First-principles data

| formula | symmetry | system | method | remark | result | experiment |
|---|---|---|---|---|---|---|
| Ge₃S₂Se₃Sn₂ | R3m | -1.5% strain applied along the [0001] axis | PBEsol | doubtful: it relaxed to a cell whose proportions differ from the given one's by over 8%; without LO-TO splitting | highest optical phonon frequency at Γ 239 cm^-1 | - |
| AgC₂N₃ | Pnma | -3% strain applied along the [001] axis | PET-MAD-S 1.6 (machine-learned potential) | - | average volume per atom 14.4 Å^3/atom | unstrained AgC2N3 (Pnma): volume = 14.53 Å³/atom (diffraction) |